[r2SCAN meta-GGA] Ba₄VN₄ [No. 2]: E_f = -1.04 eV/atom
[r2SCAN+rVV10] SrGeSe2 [Pmc21]: E_f = -1.29 eV/atom
[r2SCAN meta-GGA] Ni6InTe2 [I-4m2]: E_f = -0.05 eV/atom
[r2SCAN+U] FeV₂O₆ [No. 2]: E_f = -2.18 eV/atom; vs measured: FeV2O6 (phase not stated): formation enthalpy -1899 kJ/mol (298 K)
[r2SCAN+rVV10] MnNiP₂ [No. 26]: E_f = -0.52 eV/atom
[r2SCAN meta-GGA] ScZrN₂ [No. 166]: E_f = -2.10 eV/atom
[r2SCAN meta-GGA] Y2O2(TeO3) [P21/c]: E_f = -2.87 eV/atom
[r2SCANh] CuBe₇Sn₈As₁₆ [No. 82]: E_f = -0.23 eV/atom
[r2SCAN meta-GGA] Pr₂Pd₂Cd [No. 127]: E_f = -0.76 eV/atom
[r2SCAN meta-GGA] KSmF₄ [No. 62]: E_f = -4.03 eV/atom
[r2SCAN meta-GGA] IrCuZn [C2/m]: E_f = -0.09 eV/atom
[r2SCAN+rVV10] alpha-NaOH [No. 63]: E_f = -1.46 eV/atom; vs measured: formation enthalpy -425.8 kJ/mol (powder, 298.15 K, solution calorimetry in water)
[r2SCAN meta-GGA] NbVO₅ [No. 129]: E_f = -2.71 eV/atom
[r2SCAN+U] SrSiF₆ [No. 166]: E_f = -3.83 eV/atom
[r2SCAN+U] TiW₇Si₁₆O₄₈ [No. 5]: E_f = -2.72 eV/atom
[r2SCAN meta-GGA] Zr₅Au₃ [No. 123]: E_f = -0.46 eV/atom
[r2SCAN+rVV10] CoTaTe₃ [No. 11]: E_f = -0.30 eV/atom
[r2SCAN+rVV10] HgZnPb₂Sb₄ [No. 82]: E_f = 0.07 eV/atom
[r2SCAN meta-GGA] C49-TiSi₂: E_f = -0.55 eV/atom; vs measured: TiSi2 (Fddd): formation enthalpy -160 kJ/mol (mass spectrometry)
[r2SCAN meta-GGA] MnP-type IrSi: E_f = -0.73 eV/atom; vs measured: formation enthalpy -128 kJ/mol, or -0.661 eV/atom (298 K)
[r2SCAN meta-GGA] In₂WO₆ [No. 19]: E_f = -2.05 eV/atom
[r2SCAN meta-GGA] double perovskite Ba₂InSbO₆: E_f = -2.41 eV/atom
[r2SCAN meta-GGA] Sc₄V₂₃NiGe₂₄ [No. 5]: E_f = -0.45 eV/atom
[r2SCAN meta-GGA] Sr₂MnAs₂ [No. 72]: E_f = -1.19 eV/atom
[r2SCAN meta-GGA] GaRuO₄ [No. 14]: E_f = -1.46 eV/atom
[r2SCAN+U] AlTi7F24 [P-1]: E_f = -3.70 eV/atom
[r2SCAN+rVV10] Mg₂CdZn₂Se₅ [No. 119]: E_f = -1.04 eV/atom
[r2SCAN meta-GGA] Cs₂Te₃ [No. 36]: E_f = -0.92 eV/atom
[r2SCAN meta-GGA] Ba3MgNb2O9 [P-3m1]: E_f = -3.21 eV/atom
[HSE06 hybrid DFT] Al₄TiO₈ [No. 12]: E_f = -3.15 eV/atom
[r2SCAN meta-GGA] Sc₁₇TiIr₆O₃₆ [No. 1]: E_f = -3.00 eV/atom
[r2SCAN meta-GGA] CaIrZn3 [Cmcm]: E_f = -0.38 eV/atom